Compound, Symmetry, System, Functional, Remark, Result, experiment
LuGa3O6, R3, -, MACE-MPA-0+D3(BJ) (machine-learned potential), -, mean atomic volume 10.6 Å³/atom, -
MgZnF₄, Cmmm, -, DFT (LDA), doubtful; without LO-TO splitting, ω_max(Γ) 529 cm-1, -
B8 BeS, -, -, DFT-PBE, -, lowest zone-center optical phonon frequency (negative if imaginary) -217.5 cm-1; one-third of the trace of the high-frequency dielectric tensor 9.081; static refractive index n(0) averaged over directions 3.014; ne − no 0.134, -
Ga₂CS, R3m, "ε_[0001] = -2%, uniaxial", DFT-PBEsol, -, strain energy 3.518 meV atom⁻¹; applied uniaxial stress (σ > 0 for tension) -3.329 GPa, -
WReS₃Se, P3m1, -, DFT-PBE, -, total magnetic moment per atom 0.05 μB per atom, -
CoAgAl₂, P4/mmm, -, r²SCAN+rVV10, -, mean atomic volume 13.7 Å³/atom, -
W₂Nb, I4/mmm, -, rSCAN, -, mean atomic volume 16.4 Å³/atom, -
GaN, -, "under biaxial strain of +2% in the (0001) plane, other dimensions fixed", Stillinger-Weber (force field), without LO-TO splitting, ω_max(Γ) 837 cm-1, "unstrained GaN (P63mc): highest zone-centre phonon = 692 cm⁻¹ (300 K, inelastic x-ray scattering)"